Computed values

| compound | symmetry | case | functional | result | experimental value |
|---|---|---|---|---|---|
| β-barium hexafluorozirconate | - | - | DFT-HSE06 | unit-cell edge length a 7.670 angstrom; lattice parameter b 11.38 angstrom; lattice constant c 5.552 angstrom; density 4.694 g/cm³; mean nearest-neighbour distance 2.155 angstrom | a = 7.681, b = 11.357, c = 5.511 Å (293 K, diffraction, on the paper's own axes) |
| Al1 B3 N4 | P-43m | under uniaxial strain of +1.5% in the [111] direction | DFT-r2SCAN | unit-cell edge length a 3.837 angstrom; density 3.393 g/cm³; mean nearest-neighbour distance 1.638 angstrom; shortest N–neighbor distance in the first coordination shell 1.618 angstrom; longest N–neighbour distance in the first coordination sphere 1.787 angstrom; strain averaged over the two transverse directions -0.209 % | - |
| Au3In | Pmmn | -0.75% biaxial strain in the (001) plane | DFT-r2SCAN | unit-cell edge length a 4.657 angstrom; lattice parameter b 5.976 angstrom; lattice constant c 5.261 angstrom; density 16.01 g/cm³; mean nearest-neighbour distance 2.899 angstrom; shortest In–neighbor distance in the first coordination shell 2.895 angstrom | Au3In (Pmmn): a = 4.746, b = 5.864, c = 5.168 Å (diffraction, on the paper's own axes) |
| WMoGe4 | Cmmm | - | DFT-r2SCAN | unit-cell edge length a 4.697 angstrom; lattice parameter b 8.186 angstrom; lattice constant c 4.696 angstrom; density 10.49 g/cm³; mean nearest-neighbour distance 2.667 angstrom | - |
| ordered Hf0.75Zr0.25C | Pm-3m | - | DFT-r2SCAN | unit-cell edge length a 4.658 angstrom; density 11.09 g/cm³; mean nearest-neighbour distance 2.329 angstrom | - |
| N3 Nb2 Ti1 | P6_3mc | - | DFT-r2SCAN | unit-cell edge length a 3.179 angstrom; lattice constant c 17.47 angstrom; density 5.987 g/cm³; mean nearest-neighbour distance 1.966 angstrom | - |
| ThCr2Si2-type BaRu2As2 | - | - | DFT-r2SCAN | unit-cell edge length a 4.162 angstrom; lattice constant c 12.40 angstrom; density 7.563 g/cm³; mean nearest-neighbour distance 2.631 angstrom | a = 4.152, c = 12.25 Å (ThCr2Si2-type tetragonal, 300 K, powder XRD) |
| Ba2 Cu1 Ge6 Ni1 | Amm2 | - | DFT-r2SCAN | unit-cell edge length a 6.385 angstrom; lattice parameter b 6.397 angstrom; lattice constant c 10.16 angstrom; density 6.661 g/cm³; mean nearest-neighbour distance 2.638 angstrom; shortest Ge–neighbor distance in the first coordination shell 2.412 angstrom | - |